Computed values

* W₂C (space group Pbcn): PBE formation energy -0.06 eV/atom; vs measured: W2C (P-3m1): formation enthalpy = -26.4 kJ/mol (298 K)
* ordered NiGe₀.₅Si₀.₅ (space group Pmc2₁): PBEsol volume 12.5 Å³/atom
* Au₂PbP₂ (space group Cmcm), +0.75% equibiaxial strain in (010): PBE lattice constant a 3.342 Å, lattice constant b 11.49 Å, lattice constant c 11.42 Å, density 10.05 g/cm³, mean distance to the nearest neighbour 2.430 Å, shortest distance from P to its first shell of neighbours 2.245 Å; vs measured: Au2PbP2 (Cmcm): a = 3.236, b = 11.371, c = 11.218 Å (X-ray diffraction, on the paper's own axes)
* shandite-type Ni₃Sn₂S₂, pressurized to 20 GPa: MACE-MPA-0 (machine-learned potential) volume 14.0 Å³/atom; vs measured: Ni3Sn2S2 (R-3m) at ambient pressure: volume = 16.19 Å³/atom (diffraction)